With HSEsol, we obtain for orthorhombic AlIrO4 [Pmmm] (Pmmm configuration, 0% heteroatomic pairs) a calculated band gap of 0.00 eV.
Calculations on orthorhombic HfTa3O8 [Pmmm] with HSE yield a calculated band gap of 0.00 eV.
With r²SCAN, we obtain for orthorhombic ZrTaHf [Imma] a calculated band gap of 0.00 eV.
With HSE, we obtain for tetragonal ZnHgSnTe3 [I4mm] (under an applied pressure of 1 GPa) a calculated band gap of 0.00 eV.
Calculations on trigonal Zn3Cd2MgS6 [P3m1] (P3m1 configuration, 14% heteroatomic pairs) with HSE yield a calculated band gap of 2.61 eV.
With HSE, we obtain for InGa3Al3As7 [R3m] a calculated band gap of 1.24 eV.
Calculations on monoclinic Al2NiCo3 [Cm] (biaxial ε∥ = +0.8%, (100) plane) with PBEsol+DMFT yield a calculated band gap of 0.00 eV.
With HSE, we obtain for rhombohedral NiPdF6 [R-3] (magnetic configuration: parallel) a calculated band gap of 2.79 eV.
Calculations on orthorhombic WNb [Cmmm] with HSE yield a calculated band gap of 0.00 eV.
With HSE06+D3(BJ), we obtain for bcc phosphorus a calculated band gap of 0.00 eV. Measurements on P (bulk phosphorene (black phosphorus)) find a band gap of 0.3 eV (298 K, bulk).
Calculations on trigonal ordered Rb0.5Li0.5AgTe [P-3m1] with B3PW91 yield a calculated band gap of 1.79 eV.
Calculations on tetragonal TiGe [P4/mmm] with SCAN yield a calculated band gap of 0.00 eV.
Calculations on tetragonal ordered SrRhGe0.5Si0.5 [P4mm] with HSE yield a calculated band gap of 0.00 eV.
Calculations on rhombohedral GaZnAsS [R3m] (biaxial ε∥ = +1.6%, (0001) plane) with MS0 yield a calculated band gap of 1.28 eV.
With HSE06+D3, we obtain for monoclinic ordered Al0.25Ga0.75SBr [Cm] (at the lattice parameters of AlGa3S4I4) a calculated band gap of 3.58 eV.
Calculations on tetragonal AlNi2Co [P4/mmm] (at the lattice parameters of CoNi2Ga) with r2SCAN+rVV10 yield a calculated band gap of 0.00 eV.
Calculations on monoclinic Ti2AsPSe8 [C2/m] (biaxial ε∥ = -3.6%, (001) plane) with HSE06+D3(BJ) yield a calculated band gap of 0.00 eV.
Calculations on triclinic C4H5N3O2 [P1] (under an applied pressure of 3 GPa) with DFT-LDA yield a calculated band gap of 1.98 eV.
With rSCAN, we obtain for monoclinic tantalum dioxide (TaO2) [P21/c] a calculated band gap of 0.27 eV. In experiments on TaO2 (P42/mnm), the band gap is 0.3 eV (film, spectroscopic ellipsometry).
Calculations on tetradymite-type Bi2Se2Te with LDA (VWN) yield a calculated band gap of 0.69 eV. Experimentally, Bi2Se2Te (alloy, R-3m) has a band gap of 0.25 eV (ARPES at 10-80 K).
With DFT-LDA, we obtain for bcc strontium (biaxial ε∥ = +1.5%, (111) plane) a calculated band gap of 0.00 eV. As measured, unstrained Sr (Fm-3m) has a band gap of 0 eV (a metal, no gap).
With HSE, we obtain for orthorhombic VBa2O3H [Immm] a calculated band gap of 2.97 eV.
Calculations on triclinic C18H10Cl2O2Se2 [P-1] (under an applied pressure of 1 GPa) with HSE06+D3 yield a calculated band gap of 1.82 eV.
With HSE06+D3, we obtain for trigonal Ga3Se2S [P3m1] (biaxial ε∥ = -1.5%, (0001) plane) a calculated band gap of 2.25 eV.
With r²SCAN, we obtain for rhombohedral ScKSSe [R3m] a calculated band gap of 1.85 eV.
Calculations on trigonal AlB2N2P [P3m1] with HSE yield a calculated band gap of 1.03 eV.
With r2SCAN-L, we obtain for trigonal Al6Cu2MoNb3 [P3m1] a calculated band gap of 0.00 eV.
Calculations on Ba2SrS3 [P-3m1] with HSE yield a calculated band gap of 3.19 eV.
With PBEsol+D3(BJ), we obtain for triclinic C20H24N4O10 [P-1] a calculated band gap of 1.53 eV.
With vdW-DF-C09, we obtain for trigonal Al2MoTi3 [P-3m1] (uniaxially strained by +1.5% along [0001]) a calculated band gap of 0.00 eV.
With PBEsol+DMFT, we obtain for orthorhombic Pd3Ti2 [Cmcm] a calculated band gap of 0.00 eV.
With HSE, we obtain for Mo2Cr3C2 [C2/m] (+2.4% uniaxial strain along [100]) a calculated band gap of 0.00 eV.